Crystal	Space group	Case	lab value	Method	Remark	Result
zinc beryllium selenide ZnBeSe2	No. 122	-	-	HSE	-	computed band-gap energy 3.6 eV
CaIn2S4	P-3m1	-	-	r2SCAN+rVV10	-	net spin moment 0.0 μ_B/atom
Sc2SnC MAX phase	-	(0001) face	-	r²SCAN	-	surface formation energy 1.7 J/m2
H3C–Si(μ-CH2)Si–H surface dimer (strain ε = −1%)	-	-	-	GGA-PBE	-	strain and steric energy 0.54 eV per dimer; ionization energy 3.72 eV
rhenium aluminum silicide Re5Al4Si6	No. 79	H_i	-	r²SCAN	-	Eb of one added H atom -1.71 eV; partial atomic volume of a single added H atom 4.4 Å^3; change in the cell's net magnetic moment due to a single hydrogen interstitial 0.00 μ_B
Zn-doped GaSb (10^20.53 cm⁻³) grown at 700 °C with an anion share of 1	-	-	-	VASP (PBEsol with hybrid band edges)	in holes, at the solubility limit	log₁₀(doping limit/cm⁻³) 20.49
HF with trifluoroacetic acid, 120 °C, 20000 Pa	-	-	-	B3LYP-D3(BJ)	the pressure is the additive's, beside 1,000 Pa of HF	helper's saddle-point energy on nitride -0.46 eV; additive-assisted transition-state energy on oxide 0.26 eV
calcium vanadium oxide Ca7V4O17	No. 166	-	-	r²SCAN	-	ρ 3.18 g/cm3; energy relative to competing phases 79 meV atom⁻¹; E_coh per atom 5.93 eV per atom
trinickel tetrasulfide (Ni3S4)	No. 164	-	Ni3S4 (polydymite, Fd-3m): density = 4.828 g/cm³ (calculated from cell constant and ideal composition, X-ray cell)	GGA-PBE	-	ρ 5.01 g/cm3; E_coh per atom 4.03 eV per atom; Fermi-level density of states 0.74 per eV per atom
Mg2ScSbO6	No. 146	-	-	r²SCAN	-	ρ 4.68 g/cm3; energy relative to competing phases 16 meV atom⁻¹; E_coh per atom 5.44 eV per atom
Nb4CuSn2Si	I4/mcm	interstitial He	-	r²SCAN	-	Eb of one added He atom -2.96 eV; partial atomic volume of a single added He atom 8.5 Å^3; change in the cell's net magnetic moment due to a single helium interstitial 0.00 μ_B
ordered BaZr0.5Ti0.5O3	No. 225	pH: 7	-	a Pourbaix diagram (r2SCAN+rVV10, with tabulated energies of ions and oxides)	-	energy above the Pourbaix hull at pH = 7 and E = 1.23 V 0.19 eV per atom; mole fraction of constituent elements other than O and H leached or evolved as gas at 1.23 V, pH 7 50 %; Pilling–Bedworth ratio for the O-containing solids formed at pH 7 and 1.23 V 0.5
strontium rhodium boride SrRh2B2	No. 70	(111) face	-	RPBE	-	RPBE molecular adsorption energy of N2 -0.12 eV
SiC: 4H-SiC with 3 Si added and 2 C removed, structure 3f1170	-	-	-	our DFT code (PBEsol)	-	net change in energy since the start -2.23 eV
lithium copper titanium selenide LiCu3TiSe4	No. 215	-	-	r²SCAN	-	net spin moment 0.0 μ_B/atom
lithium lead zinc oxide Li2PbZnO4	No. 121	(001) face	-	r2SCAN+rVV10	-	semilocal IP 4.62 eV; electron affinity χ from a semilocal functional 3.46 eV
potassium lanthanum beryllium nitride KLaBe4N4	No. 125	gap: HSE06, wavelength: 589, thickness: 500	-	r²SCAN	-	computed Kane energy at the minimum direct band gap 0.00 eV
Ruddlesden-Popper barium orthostannate	-	-	-	r2SCAN+rVV10	-	formation energy -2.7 eV per atom
Be in a 10 nm thick Al9Ga12In15N36 layer	-	-	-	VASP (HSE06 on PBE+U geometries)	-	defect level position above Ev 0.9860 eV; decimal logarithm of the non-radiative Shockley–Read–Hall lifetime -8.11 s; common logarithm of the IQE at 10 amperes per square centimeter -0.856 %
Sb3TeI7	No. 156	(0001) face	-	r2SCAN+rVV10	-	electron affinity χ from a semilocal functional 4.31 eV; semilocal IP 5.98 eV
cesium copper gold sulfide CsCuAu2S2	No. 162	-	-	HSE	-	computed band-gap energy 2.5 eV
negatively charged NV center in cubic SiC with a side C atom, a back Sn atom and strain components of +0.5%, +2% and 0%	-	-	-	VASP (PBE)	-	zero-field splitting parameter D 1053 MHz; rhombic zero-field splitting 622 MHz; C-13 Fermi contact constant AFC at C1 48.2 MHz
BaY2Si3O10	No. 11	-	-	DD-r2SCANH with spin-orbit coupling	-	DD-r2SCANH minimum direct gap minus fundamental gap 0.00 eV
Re-Pd-Ag compound Re2Pd2Ag	No. 164	-	-	BEEF-vdW	-	formation energy 0.0 eV per atom